Simulation summary

revPBE run on PdPt (space group Pm-3m) finished: density of states within about 0.2 eV of the Fermi energy = 1.261 states/eV per atom, mean Fermi velocity ⟨vF⟩ = 4.621 10⁵ m/s
LDA (VWN) run on Sr2TiN2I2 (space group I4/mmm), at 10 GPa (remark: doubtful: the gap is so narrow that the bands may be inverted) finished: directionally averaged hole effective mass (harmonic mean) = 1.116 m_e
MACE-MPA-0+D3(BJ) (machine-learned potential) run on brucite MgH2O2 (space group P-3m1), +2.25% shear strain between [0001] and [1-100] (remark: without LO-TO splitting) finished: highest Γ-point phonon frequency = 3759 cm⁻¹ [experiment: unstrained MgH2O2 (brucite, P-3m1): highest zone-centre phonon = 3698 cm⁻¹ (powder, FTIR)]
PBE+D4 run on wurtzite GaAs finished: calculated lowest direct band-gap energy E_dir = 0.472 eV [experiment: GaAs (F-43m): band gap = 1.4 eV (300 K)]
PBEsol run on Zr3C2N (space group P63/mcm) finished: calculated bandgap energy = 0.00 eV
GLLB-SC run on BeBrCl (space group Ima2), +2% uniaxial strain along [001] (remark: doubtful) finished: directionally averaged hole effective mass (harmonic mean) = 1.859 m_e
mBJ run on ScLaO3 (space group P3m1), at 8 GPa (remark: doubtful) finished: electron effective mass m* = 1.58 m_e
GW (G0W0@PBE) run on Na2H2OS (space group Pm) finished: calculated lowest direct band-gap energy E_dir = 5.335 eV